Calculated properties

- Sb<sub>6</sub>SeTe<sub>8</sub>, sheet: r²SCAN lattice constant a 4.262 Å, lattice constant b 11.29 Å, height between the outermost atoms 7.363 Å
- Li<sub>4</sub>Cl<sub>3</sub>Br (#221), Ag on the Li site (Ag<sub>Li</sub>) (next to 6 Cl), 1 in 16: HSE06 lattice constant a 5.251 Å, mean distance from the doped site to its 6 nearest neighbours 2.742 Å, change in volume per atom 2.230 %
- Sc<sub>2</sub>PtPd (#225): r²SCAN lattice constant a 6.573 Å, density 9.155 g/cm³, mean distance to the nearest neighbour 2.846 Å, shortest distance between two atoms 2.846 Å
- Ti2Pd5 (P-1), Mn substituting for Ti, 1 in 8: r²SCAN lattice constant a 4.701 Å, lattice constant b 6.715 Å, lattice constant c 7.197 Å, mean distance from the doped site to its 12 nearest neighbours 2.782 Å, change in volume per atom -0.212 %
- Ti<sub>3</sub>Ga<sub>2</sub>O (#213), Pb on the Ga site (Pb<sub>Ga</sub>), 1 in 8: r²SCAN lattice constant a 6.890 Å, mean distance from the doped site to its 12 nearest neighbours 2.864 Å, change in volume per atom 2.947 %
- Cd<sub>2</sub>Zn<sub>3</sub>Se<sub>5</sub> (#160), Cu on the Cd site (Cu<sub>Cd</sub>) (site 2 of 2), 1 in 6: r²SCAN lattice constant a 4.086 Å, lattice constant c 50.77 Å, mean distance from the doped site to its 4 nearest neighbours 2.395 Å, change in volume per atom -2.411 %
- MoI<sub>3</sub> (molybdenum(III) iodide) (#59): r2SCAN+rVV10 lattice constant a 6.519 Å, lattice constant b 12.37 Å, lattice constant c 7.132 Å [lab value: a = 12.318, b = 6.409, c = 7.118 Å (orthorhombic, dimerized chains, single crystal, 295 K, single-crystal x-ray diffraction, on the paper's own axes)]
- MgAl2O4 (I41/amd), Ag substituting for Al, 1 in 8: r²SCAN lattice constant a 5.787 Å, lattice constant c 8.171 Å, mean distance from the doped site to its 6 nearest neighbours 2.137 Å, change in volume per atom 3.791 %
- Mo<sub>2</sub>GaC (#160), F on the C site (F<sub>C</sub>), 1 in 7: r²SCAN lattice constant a 3.050 Å, lattice constant c 19.84 Å, mean distance from the doped site to its 6 nearest neighbours 2.293 Å, change in volume per atom 1.350 %
- K<sub>2</sub>PtTe<sub>2</sub> (#12): r²SCAN lattice constant a 8.892 Å, lattice constant b 10.31 Å, lattice constant c 3.987 Å
- NiAl<sub>5</sub> (#123): r²SCAN lattice constant a 2.795 Å, lattice constant c 11.17 Å, density 3.684 g/cm³, mean distance to the nearest neighbour 2.643 Å, shortest distance between two atoms 2.490 Å
- orthorhombic NbWRu₂O₈ (No. 47): r²SCAN lattice constant a 2.939 Å, lattice constant b 6.719 Å, lattice constant c 6.759 Å
- Co<sub>2</sub>HfSi<sub>2</sub> (#139), Bi on the Hf site (Bi<sub>Hf</sub>), 1 in 5: r²SCAN lattice constant a 3.753 Å, lattice constant c 9.554 Å, mean distance from the doped site to its 16 nearest neighbours 2.991 Å, change in volume per atom 2.995 %
- Na<sub>6</sub>CdGe<sub>2</sub> (#12), Al on the Cd site (Al<sub>Cd</sub>), 1 in 4: r²SCAN lattice constant a 9.973 Å, lattice constant b 5.200 Å, lattice constant c 9.127 Å, mean distance from the doped site to its 2 nearest neighbours 2.408 Å, change in volume per atom -0.814 %
- BaIr2O6 (P-31m): r²SCAN lattice constant a 5.317 Å, lattice constant c 5.542 Å
- B<sub>4</sub>PAsSb<sub>2</sub> (#25), Te on the As site (Te<sub>As</sub>), 1 in 8: r²SCAN lattice constant a 3.520 Å, lattice constant b 3.525 Å, lattice constant c 9.919 Å, mean distance from the doped site to its 4 nearest neighbours 2.270 Å, change in volume per atom 0.842 %
- C38-type manganese aluminum germanide, vanadium on the Mn site, 1 in 8: r²SCAN lattice constant a 3.878 Å, lattice constant c 5.991 Å, mean distance from the doped site to its 12 nearest neighbours 2.665 Å, change in volume per atom 1.217 %
- Fe<sub>2</sub>Ni (#62): r²SCAN lattice constant a 5.131 Å, lattice constant b 3.491 Å, lattice constant c 7.664 Å, density 8.245 g/cm³, mean distance to the nearest neighbour 2.464 Å, shortest distance between two atoms 2.459 Å
- NiSi (nickel monosilicide) (#59), Al on the Si site (Al<sub>Si</sub>), 6.25% Al: r²SCAN lattice constant a 2.919 Å, lattice constant b 3.310 Å, lattice constant c 4.693 Å, mean distance from the doped site to its 6 nearest neighbours 2.416 Å, change in volume per atom 0.288 %
- zinc-blende cadmium monosulfide, Ge on the Cd site (Ge<sub>Cd</sub>), 1 in 16: r²SCAN lattice constant a 5.899 Å, mean distance from the doped site to its 4 nearest neighbours 2.603 Å, change in volume per atom 0.590 %
- MgZn3S4 (I-42m), Sb substituting for S, 1 in 16: r²SCAN lattice constant a 5.465 Å, lattice constant c 11.13 Å, mean distance from the doped site to its 4 nearest neighbours 2.599 Å, change in volume per atom 2.479 %
- orthorhombic PbN₂S₂ (No. 19): r2SCAN+rVV10 lattice constant a 4.136 Å, lattice constant b 7.395 Å, lattice constant c 12.78 Å
- SrPS<sub>4</sub> (#2): HSE06 lattice constant a 6.457 Å, lattice constant b 7.380 Å, lattice constant c 7.599 Å, density 2.545 g/cm³, mean distance to the nearest neighbour 2.196 Å, shortest distance between two atoms 2.001 Å
- Sc<sub>2</sub>CuGa<sub>3</sub> (#156): r²SCAN lattice constant a 4.216 Å, lattice constant c 6.697 Å, density 5.841 g/cm³, mean distance to the nearest neighbour 2.597 Å, shortest distance between two atoms 2.481 Å
- La6Rh2CoAu (R3): PBEsol lattice constant a 7.036 Å, lattice constant c 19.60 Å
- ScIn<sub>3</sub>Al<sub>4</sub>N<sub>8</sub> (#156), Ga on the In site (Ga<sub>In</sub>) (site 3 of 3), 1 in 9: r²SCAN lattice constant a 3.299 Å, lattice constant c 21.44 Å, mean distance from the doped site to its 4 nearest neighbours 1.933 Å, change in volume per atom -1.449 %
- La3ScO6 (Cmc21): HSE06 lattice constant a 9.425 Å, lattice constant b 11.83 Å, lattice constant c 5.811 Å
- Ta3Nb4C3N4 (P3m1), S substituting for N (site 3 of 4), 8.33% S: r²SCAN lattice constant a 3.010 Å, lattice constant c 20.23 Å, mean distance from the doped site to its 6 nearest neighbours 2.381 Å, change in volume per atom 2.043 %
- Sc4RhAg3 (P4/mmm): r²SCAN lattice constant a 3.322 Å, lattice constant c 13.80 Å, density 6.610 g/cm³, mean distance to the nearest neighbour 2.892 Å, mean distance from Sc to its 14 nearest neighbours 3.108 Å
- Mn<sub>2</sub>Fe<sub>5</sub>Ni<sub>7</sub> (#123): PBEsol lattice constant a 2.452 Å, lattice constant c 24.87 Å
- TiV<sub>2</sub>Ir (#216): r²SCAN lattice constant a 6.058 Å
- CaTlTeI, Se on the I site (Se<sub>I</sub>) in a sheet, 1 in 9: r²SCAN lattice constant a 4.535 Å, height between the outermost atoms 5.485 Å, mean distance from the doped site to its 3 nearest neighbours 2.860 Å, change in area per atom 0.279 %